Simulation summary

With MACE-MPA-0+D3(BJ) (machine-learned potential), we obtain for SiH4 [I-43m] (-2.4% (111) biaxial strain) an elastic strain energy of 0.568 meV atom⁻¹ and a mean biaxial stress (tension positive) of -0.321 GPa.
Calculations on Cu2Sc2S5 [P4_2/m] with PBEsol yield a wavenumber of the lowest-lying optical phonon at the Brillouin zone centre (negative if imaginary) of -71.68 cm-1.
Calculations on Ag6AsPS6 [R3] (at 1 GPa) with r2SCAN+D3(BJ) yield a hole effective mass m_h* harmonically averaged over directions of 0.485 m_0.
With LDA, we obtain for HfS3 [P21/m] (-3% uniaxial strain along [100]) a hole effective mass m_h* harmonically averaged over directions of 0.704 m_0, an elastic strain energy of 7.630 meV atom⁻¹ and a uniaxial stress (tension positive) of -4.469 GPa.
Calculations on Zn2Hg4S3Te3 [P3m1] (under 6 GPa) with r²SCAN yield a lattice constant a of 4.173 Å, a lattice parameter c of 20.53 Å, a density of 7.571 g/cc, a nearest-neighbor distance averaged over all atoms of 2.450 Å, a shortest bond length from S to its first coordination sphere of 2.261 Å and a distance from sulfur to the furthest atom in its first coordination sphere of 2.541 Å.
Calculations on C4H12Br4FeP [F-43m] (at 2 GPa) with r2SCAN+D3(BJ) yield a hole effective mass m_h* harmonically averaged over directions of 0.891 m_0 and a maximum atom-resolved spin moment of 3.829 μB.
Calculations on Ru3Ti5 [P4/mmm] (+0.8% (100) biaxial strain) with PBEsol yield a volume per atom of 14.8 Å³/atom.
Calculations on Au5Hf [Cmmm] with PBEsol yield an E_form of -0.28 eV/atom.
With r²SCAN, we obtain for Al4MgSr [P6/mmm] an electronic density of states near the Fermi level (within about 0.2 eV) of 0.469 states/eV per atom, a polycrystalline shear modulus in the Voigt-Reuss-Hill approximation of 27.68 GPa, an isotropic Young's modulus in the Voigt–Reuss–Hill (VRH) scheme of 69.58 GPa, a Poisson's ratio ν_H in the Hill approximation of 0.257, an aggregate compressional wave velocity V_P of 5.579 km s⁻¹ and a transverse acoustic velocity v_T in polycrystalline form of 3.191 km s⁻¹.
With PBEsol, we obtain for Sc3TiO2 [P63/mmc] (at 6 GPa) a volume per atom of 13.4 Å³/atom.
With WC, we obtain for NiCo2Mo3Si3 [P3m1] an electronic density of states near the Fermi level (within about 0.2 eV) of 0.606 states/eV per atom.
Calculations on HfZrPtS6 [P3m1] with LDA yield a volume per atom of 19.6 Å³/atom.
With PBEsol, we obtain for AlIn4Sb4As [I-4m2] a volume per atom of 32.2 Å³/atom.
With evGW0@r2SCAN, we obtain for wolframite-type NiMoO4 [P2/c] (-3% biaxial strain in the (001) plane) a computed energy gap of 2.85 eV. Experiment gives unstrained NiMoO4 (P2/c) a band gap of 1.7 eV (polycrystal, 295 K, optical reflectance edge).
Calculations on Co2Ag3Cu2 [C2/m] with MACE-MPA-0 (machine-learned potential) yield a volume per atom of 14.5 Å³/atom.
Calculations on BeSiSb2 [Amm2] with PBEsol yield a polycrystalline shear modulus in the Voigt-Reuss-Hill approximation of 34.35 GPa, an isotropic Young's modulus in the Voigt–Reuss–Hill (VRH) scheme of 86.57 GPa, a Poisson's ratio ν_H in the Hill approximation of 0.260, an aggregate compressional wave velocity V_P of 4.697 km s⁻¹, a transverse acoustic velocity v_T in polycrystalline form of 2.675 km s⁻¹ and a Θ_D (elastic) of 305.8 K.
With LDA, we obtain for Al4CoPt2Ir [Cmmm] an electronic density of states near the Fermi level (within about 0.2 eV) of 0.295 states/eV per atom.
With DSH, we obtain for C9H5N [P-1] (under 0.5 GPa) (remark: doubtful: the k-mesh, or the interpolation on it, may be too coarse) a computed energy gap of 4.81 eV.
Calculations on Pd2Ta3 [I4/mmm] with EAM (force field) yield a wavenumber of the lowest-lying optical phonon at the Brillouin zone centre (negative if imaginary) of 88.10 cm-1.
Calculations on GaHgSbTe [R3m] with PBEsol+D3(BJ) (remark: without LO-TO splitting) yield a highest phonon wavenumber at q = 0 (without LO–TO splitting) of 225 cm-1.
With MACE-MPA-0+D3(BJ) (machine-learned potential), we obtain for ordered AlP0.875As0.125 [Fmm2] a volume per atom of 20.4 Å³/atom.
With MACE-MPA-0 (machine-learned potential), we obtain for Hf4VCrN4 [Cm] a volume per atom of 12.6 Å³/atom.
Calculations on Ir2TaMg [Fm-3m] with PBEsol yield a volume per atom of 15.3 Å³/atom.
With LDA, we obtain for BiGe6As [R3m] (remark: doubtful: it includes the strain energy of another functional's geometry) an E_form of 0.24 eV/atom.